{"formula": "β-cristobalite SiO2", "sg": "No. 227", "measured": "volume 15.04 Å³/atom (diffraction)", "xc": "PBEsol+D3(BJ)", "volume [Å³/atom]": 17.3}
{"formula": "ordered Sn0.5Ge0.5O", "sg": "No. 129", "case": "+0.8% biaxial strain parallel to (001)", "xc": "HSE06@PBE", "computed smallest direct gap [eV]": 2.635}
{"formula": "TaVH", "sg": "No. 8", "case": "-2% biaxial strain parallel to (001)", "xc": "optB88-vdW", "volume [Å³/atom]": 11.2}
{"formula": "HfTi3AlN3", "sg": "No. 187", "xc": "optB88-vdW", "volume [Å³/atom]": 12.1}
{"formula": "ordered Ge0.2Si0.8C", "sg": "No. 160", "case": "at the lattice parameters of SnSi4C5", "xc": "GFN1-xTB (tight binding)", "mean electron mass [m_e]": 0.43}
{"formula": "zinc blende AlSb", "measured": "hole mass 0.4 m_e (mean value)", "xc": "PBE", "hole mass (harmonic mean over directions) [m_e]": 0.163}
{"formula": "MgVCrO4", "sg": "No. 15", "xc": "r²SCAN", "net moment [μB/atom]": 0.00}
{"formula": "Co3Sn3Si", "sg": "No. 8", "xc": "LAK", "density of states within about 0.2 eV of the Fermi level [states/eV per atom]": 0.492}
{"formula": "Be12Ta", "sg": "No. 139", "xc": "PET-OMat-S (machine-learned potential)", "volume [Å³/atom]": 8.6}
{"formula": "hexagonal Gd2O3", "case": "-4.5% strain along [1-100], no Poisson relaxation", "measured": "unstrained Gd2O3 (Ia-3): highest zone-centre phonon 569 cm⁻¹ (powder, Raman)", "xc": "rigid-ion Morse (force field)", "remark": "without LO-TO splitting", "top optical phonon [cm-1]": 526}
{"formula": "CuSe", "sg": "No. 186", "measured": "CuSe (P63/mmc): volume 19.31 Å³/atom (diffraction)", "xc": "vdW-DF-cx", "volume [Å³/atom]": 20.7}
{"formula": "HfTa3O8", "sg": "No. 148", "case": "1.5 GPa", "xc": "PBEsol", "volume [Å³/atom]": 10.7}
{"formula": "ordered HfS1.75Se0.25", "sg": "No. 156", "xc": "MACE-MPA-0+D3(BJ) (machine-learned potential)", "volume [Å³/atom]": 21.9}
{"formula": "InAlNSb", "sg": "No. 156", "xc": "r²SCAN", "remark": "doubtful", "mean Fermi velocity [10⁵ m/s]": 4.313}
{"formula": "ordered In0.25Al0.75As", "sg": "No. 38", "xc": "r²SCAN", "volume [Å³/atom]": 24.2}
{"formula": "GeSb2Se2Te2", "sg": "No. 44", "xc": "PBEsol", "volume [Å³/atom]": 28.5}
{"formula": "HfCrCN", "sg": "No. 156", "xc": "PBEsol", "density of states within about 0.2 eV of the Fermi level [states/eV per atom]": 0.404, "mean Fermi velocity [10⁵ m/s]": 3.118}
{"formula": "Fe4Co3Ni", "sg": "No. 25", "case": "-2% biaxial strain parallel to (010)", "xc": "SevenNet-l3i5 (machine-learned potential)", "volume [Å³/atom]": 10.7}
{"formula": "SrPbZr2O6", "sg": "I-42m", "case": "-1.5% biaxial strain in the (001) plane", "xc": "PBEsol", "volume [Å³/atom]": 13.5}
{"formula": "hexagonal diamond Si", "sg": "P63/mmc", "case": "+1% biaxial strain in the (10-10) plane", "xc": "LAK", "energy relative to the unstrained cell [meV/atom]": 2.907, "mean in-plane stress, positive in tension [GPa]": 2.282}
{"formula": "Ta2WCN2", "sg": "No. 6", "xc": "PBEsol", "energy of formation [eV/atom]": -0.77}
{"formula": "Ni3AuAg2", "sg": "P-3m1", "xc": "PBE", "remark": "doubtful", "density of states within about 0.2 eV of the Fermi level [states/eV per atom]": 1.212, "spin polarisation near the Fermi level [%]": -52.45}
{"formula": "Ti6GaPb", "sg": "No. 200", "xc": "revPBE", "net moment [μB/atom]": 0.05}
{"formula": "ordered GaAs0.8Sb0.2", "sg": "No. 8", "xc": "PET-OMat-S (machine-learned potential)", "remark": "without LO-TO splitting", "top optical phonon [cm-1]": 249}